Simulation summary

Experiment gives ZrGeO4 (I41/amd) a = 6.694, c = 6.265 Å (powder, X-ray diffraction). We ran DFT (PBEsol) on ZrGeO4 (I41/amd) and found that its density ρ is 5.373 g/cm^3, its mean nearest-neighbour distance is 1.814 Å, its unit-cell edge length a is 6.707 Å, its unit-cell parameter c is 6.262 Å and its mean bond length between the Zr site and its 8 nearest neighbours is 2.206 Å.
When IrPtCu₃Al₅ (P4mm) is calculated with r2SCAN meta-GGA, the density ρ is 8.867 g/cm^3, the mean nearest-neighbour distance is 2.575 Å, the unit-cell edge length a is 3.026 Å, the unit-cell parameter c is 14.58 Å and the mean bond length between the Cu site and its 14 nearest neighbours is 2.744 Å.
When TiRu₄Al₃ (Cmcm) is calculated with r2SCAN meta-GGA, the density ρ is 8.159 g/cm^3, the mean nearest-neighbour distance is 2.594 Å, the unit-cell edge length a is 6.000 Å, the lattice parameter b is 12.00 Å and the unit-cell parameter c is 6.025 Å.
When MnFe₂Al₄ (R3̄m) is calculated with DFT (PBEsol) (remark: not the ground state), the density ρ is 4.945 g/cm^3, the mean nearest-neighbour distance is 2.433 Å, the unit-cell edge length a is 4.132 Å, the unit-cell parameter c is 18.71 Å and the mean bond length between the Fe site and its 11 nearest neighbours is 2.569 Å.
When Cd₃PbTe₄ (Pm3̄m) is calculated with r2SCAN meta-GGA, the density ρ is 7.340 g/cm^3, the mean nearest-neighbour distance is 3.101 Å, the unit-cell edge length a is 6.203 Å and the mean bond length between the Cd site and its 6 nearest neighbours is 3.101 Å.
When Sr₂GeO₂S₂ (C2/m) is calculated with r2SCAN meta-GGA, the density ρ is 4.412 g/cm^3, the mean nearest-neighbour distance is 2.197 Å, the unit-cell edge length a is 11.52 Å, the lattice parameter b is 3.757 Å, the unit-cell parameter c is 6.926 Å and the ∠(a, c) of the conventional cell is 120.2 °.
In experiments on MgO (periclase, Fm-3m), the density is 3.6 g/cm³ (specific gravity). When MgO (P3m1) is calculated with r2SCAN meta-GGA, the density ρ is 2.832 g/cm^3, the mean nearest-neighbour distance is 1.971 Å, the unit-cell edge length a is 3.238 Å, the unit-cell parameter c is 13.02 Å and the mean bond length between the Mg site and its 4 nearest neighbours is 1.973 Å.
We ran r2SCAN meta-GGA on Ru₃MoN₂ (P3m1) and found that its density ρ is 10.50 g/cm^3, its mean nearest-neighbour distance is 2.118 Å, its unit-cell edge length a is 2.764 Å, its unit-cell parameter c is 10.20 Å and its mean bond length between the Ru site and its 3 nearest neighbours is 2.117 Å.